Simulation summary

rigid-ion Morse (force field) run on tetragonal TiSi₃O₈ (P-4, No. 81) (remark: doubtful) finished: average volume per atom = 18.5 A^3/atom
BEEF-vdW run on trigonal AlInWO₆ (P312, No. 149), -1% biaxial strain in the (10-10) plane finished: average volume per atom = 10.8 A^3/atom
rMS-RPBEl run on In3PAs2 (P3m1) finished: average volume per atom = 28.2 A^3/atom
r²SCAN run on orthorhombic Al₃Ga₂As₅ (Imm2, No. 44) finished: average volume per atom = 22.8 A^3/atom
r²SCAN+D3(BJ) run on rhombohedral Se (R-3), at 4 GPa finished: average volume per atom = 23.2 A^3/atom; vs experimental value: Se (R-3) at ambient pressure: volume = 27.51 Å³/atom (diffraction)
r²SCAN run on Ca2PN3 (Cmc21) finished: average volume per atom = 13.8 A^3/atom
r²SCAN run on Cr3Si-type V₃Pt, -0.75% uniaxial strain along [110] finished: average volume per atom = 13.6 A^3/atom; vs experimental value: unstrained V3Pt (Pm-3n): volume = 13.95 Å³/atom (diffraction)
PBEsol run on rhombohedral SnZrCl₆ (R-3, No. 148), +0.8% uniaxial strain along [0001] finished: average volume per atom = 27.4 A^3/atom
LDA run on tetragonal SrCd₂SnSi (I4mm, No. 107) finished: average volume per atom = 23.6 A^3/atom
HSE06 run on Y6Sb3Te2Se (C2/m) finished: average volume per atom = 28.4 A^3/atom
PBEsol run on trigonal CdSn₂Se₂Te (P3m1, No. 156), -1.5% biaxial strain in the (0001) plane finished: average volume per atom = 26.2 A^3/atom
r²SCAN+D3(BJ)-ATM run on anti-CdI2-type dititanium oxide (P-3m1, No. 164), +1% uniaxial strain along [1-100] finished: average volume per atom = 12.1 A^3/atom
r²SCAN run on cubic ScRhCu₄ (F-43m, No. 216) finished: average volume per atom = 13.2 A^3/atom
PBEsol run on CsRbGeBr4 (I4mm), -1% biaxial strain in the (110) plane finished: average volume per atom = 36.1 A^3/atom
PET-MAD-S 1.6 (machine-learned potential) run on trigonal Ta₂SiGe₃ (P3m1, No. 156) (remark: doubtful: it relaxed to a cell whose proportions differ from the given one's by over 8%) finished: average volume per atom = 22.3 A^3/atom
vdW-DF3-opt2 run on Hf2NbTe6 (P-31m) finished: average volume per atom = 28.5 A^3/atom
PBEsol run on Ge2BiSbSe5 (Cm) finished: average volume per atom = 25.8 A^3/atom
LDA run on trigonal Zn₄SSe₃ (P3m1, No. 156) finished: average volume per atom = 21.0 A^3/atom
r²SCAN run on trigonal Pd₂Mg₃ (P-3m1, No. 164) finished: average volume per atom = 18.7 A^3/atom
LDA run on cubic NbCoCuAl (F-43m, No. 216) finished: average volume per atom = 12.8 A^3/atom
LDA run on rhombohedral gallium(II) sulfide (R3m, No. 160) finished: average volume per atom = 20.7 A^3/atom; vs experimental value: GaS (P63/mmc): volume = 21.57 Å³/atom (diffraction)
r²SCAN+rVV10 run on rhombohedral potassium calcium bromide (R-3, No. 148) finished: average volume per atom = 35.2 A^3/atom
PBEsol run on monoclinic HfZr₅C (Cm, No. 8) finished: average volume per atom = 20.3 A^3/atom
PBEsol run on tetragonal LaCoP (I4₁md, No. 109), -1.6% biaxial strain in the (001) plane finished: average volume per atom = 17.9 A^3/atom